Crystal & Symmetry & System & Method & Remark & Highest zone-center phonon [cm-1] & expt. \\
\hline
Ga$_{2}$TeSe & P$\bar{3}$m1 & - & PBE+D3(BJ) & without LO-TO splitting & 294 & - \\
CdCu$_{5}$ & P6/mmm & - & PET-OMAD-S (machine-learned potential) & without LO-TO splitting & 327 & - \\
Nb$_{2}$CSb MAX phase & - & - & r²SCAN & without LO-TO splitting & 586 & - \\
6H-ZnS & - & - & Stillinger-Weber (force field) & without LO-TO splitting & 474 & ZnS (F-43m): highest zone-centre phonon = 278 cm⁻¹ (at 16 K, by Raman scattering) \\
VNbCP & P$\bar{6}$m2 & - & PET-MAD-S 1.6 (machine-learned potential) & without LO-TO splitting & 588 & - \\
beta-Si$_{3}$N$_{4}$ & P6$_{3}$/m & +1.2% (0001) biaxial strain & PBEsol & without LO-TO splitting & 1019 & unstrained Si3N4 (P63/m): highest zone-centre phonon = 1047 cm⁻¹ (Raman) \\
chalcopyrite CuGaSe2 & I-42d & +3% biaxial strain in the (001) plane, other dimensions held & PBE & without LO-TO splitting & 210 & unstrained CuGaSe2 (chalcopyrite, I-42d): highest zone-centre phonon = 273 cm⁻¹ (single crystal, E mode, Raman) \\
tetragonal perovskite BaTiO$_{3}$ & - & +1.8% [110]/[001] shear strain & PBEsol & without LO-TO splitting & 533 & unstrained BaTiO3 (tetragonal perovskite, P4mm): highest zone-centre phonon = 520 cm⁻¹ (powder, 300 K, Raman spectroscopy) \\
ZrHfO$_{4}$ & P$\bar{4}$m2 & +2% (001) biaxial strain & optB88-vdW & without LO-TO splitting & 646 & - \\
GaAlP2 & P3m1 & - & PBEsol & without LO-TO splitting & 444 & - \\
NaBiTe$_{2}$ & R3m & - & PET-OMat-S (machine-learned potential) & doubtful: it relaxed to a cell whose proportions differ from the given one's by over 8%; without LO-TO splitting & 165 & - \\
GaAlSb2 & P3m1 & - & PET-OMat-S (machine-learned potential) & without LO-TO splitting & 303 & - \\